hexagonal BCl3 in No. 176, under 1 GPa by r2SCAN+D3(BJ) => volume 23.1 Å³ per atom [measured: BCl3 (P63/m) at ambient pressure: volume 26.21 Å³/atom (diffraction)]
BaMg2O3 in Immm by PET-OMAD-S (machine-learned potential) => shear modulus (Hill average) 64.92 GPa, Young's modulus (Hill average) 163.2 GPa, Poisson's ratio (Hill average) 0.257, longitudinal speed of sound in a polycrystal 6.360 km/s, transverse speed of sound in a polycrystal 3.637 km/s, elastic Debye temperature 509.2 K
rhombohedral ordered Rb2S0.5Se0.5 in No. 166 by LDA (remark: doubtful: it includes the strain energy of another functional's geometry) => formation energy -1.11 eV per atom
orthorhombic RbAg2H3 in No. 71, same cell size and shape as RbNa2H3 by GGA-PBEsol => theoretical band gap 0.00 eV
Mg5PdAl in P4/mmm by SG4 => formation energy -0.19 eV per atom
orthorhombic ordered Zn0.5Cd0.5Se in No. 65 by WC => volume 27.2 Å³ per atom
W2TiSi2C5 in R3m by HSE => density of states within about 0.2 eV of the Fermi level 0.264 states/eV per atom
orthorhombic Ta2O5 in No. 65, under 1.5 GPa by PET-OMAD-S (machine-learned potential) (remark: without LO-TO splitting) => highest zone-center phonon frequency 840 cm⁻¹
tetragonal NaCuHgSnSe4 in No. 82, biaxially strained by +2.4% in the (110) plane by SCAN0 => theoretical smallest direct gap 1.314 eV
hexagonal GdSH in No. 194 by r²SCAN => mean electron effective mass 0.61 electron masses
cubic WCu3 in No. 221 by HSE (remark: doubtful) => lowest optical phonon at the zone centre (negative if imaginary) 129.1 cm⁻¹
trigonal TaSnSSe3 in No. 156, under +1.5% shear between [11-20] and [1-100] by r2SCAN+D3(BJ)-ATM => theoretical band gap 0.00 eV
Ir4CuPd5 in P2/m by LDA => density of states within about 0.4 eV of the Fermi level 1.052 states/eV per atom, energy of mixing from Ir2Pd3 and Ir2Cu3 in the R-3m structure -18.60 meV/atom
tetragonal Rb2CaBr2I2 in No. 139 by GGA-PBEsol (remark: doubtful) => hole mass (harmonic mean over directions) 1.566 m_e
Pt7Zn in Fm-3m by GGA-PBEsol (remark: doubtful) => density of states within about 0.2 eV of the Fermi level 1.024 states/eV per atom
monoclinic Cd2Sn2S3Se in No. 8 by WC (remark: doubtful: it includes the strain energy of another functional's geometry) => formation energy -0.49 eV per atom